When Ti₂ZnN MAX phase is calculated with r²SCAN, the mean linear thermal expansion at 300 K is 8.2 ppm/K, the mean linear thermal expansion from 300 to 1000 K is 9.3 ppm/K, the fully quasi harmonic thermal expansion at 300 K is 8.5 ppm/K, the mean Gruneisen parameter at 300 K is 1.39, the thermal pressure at 300 K is 3.7 MPa/K and the zero point swelling is 0.58 % of volume.
We ran r²SCAN on RbLiMoO₄ (space group Cc) (remark: signs depend on the cell's orientation) and found that its piezoelectric stress coefficient (e11) is -0.32 C/m², its piezoelectric stress coefficient (e12) is 0.14 C/m², its piezoelectric stress coefficient (e13) is 0.05 C/m², its piezoelectric stress coefficient (e15) is -0.06 C/m², its piezoelectric stress coefficient (e24) is -0.20 C/m² and its piezoelectric stress coefficient (e26) is 0.10 C/m².
When SbTeI (space group C2/m) is calculated with r²SCAN+rVV10, the volume is 35.7 Å³ per atom. Measurements on SbTeI (C2/m) find a volume of 34.63 Å³/atom (diffraction).
When conduction electrons in YAG (Y₃Al₅O₁₂) (space group Ia-3d) is calculated with HSE, the Seebeck coefficient at 900 K (doping 1e+18 per cm³) is -641 μV/K, the Seebeck coefficient at 900 K (doping 1e+19 per cm³) is -443 μV/K, the Seebeck coefficient at 900 K (doping 1e+20 per cm³) is -249 μV/K and the Seebeck coefficient at 900 K (doping 1e+21 per cm³) is -69 μV/K.
When Lu₂GeO₅ (space group P2₁/c) (at T = 300 K) is calculated with r²SCAN, the median free path (heat carriers) is 47 nm, the median speed (heat carriers) is 2.6 km/s and the median lifetime (heat carriers) is 16 ps.
When YAg2ScO4 (space group P-3m1) is calculated with r²SCAN (remark: without LO-TO splitting), the highest zone-center phonon is 660 cm⁻¹.
When holes in Sr(OH)₂·H₂O (space group Pmc2₁) is calculated with HSE06 with spin–orbit coupling, the highest power factor over relaxation time (300 K) is 9.3 ×10¹⁰ W/(m K² s), the highest power factor over relaxation time (600 K) is 20 ×10¹⁰ W/(m K² s) and the highest power factor over relaxation time (900 K) is 22 ×10¹⁰ W/(m K² s).
We ran r²SCAN on BaCuSeF (space group P4/nmm) (remark: without LO-TO splitting) and found that its highest zone-center phonon is 275 cm⁻¹.